compound	space group	case	method	volume [Å³ per atom]	experimental value
LiH4PCO3	P2_1/c, #14	-1.2% uniaxial deformation along [010]	rVV10	10	unstrained LiH4PCO3 (P21/c): volume 9.95 Å³/atom (85 K, diffraction)
Co2PtTiSi2	P-4m2, #115	-	r²SCAN	14	-
γ-InSe	R3m, #160	-1% uniaxial deformation along [1-100]	rev-vdW-DF2	30	-
WPt5	P-62m, #189	-	r2SCAN-L	16	-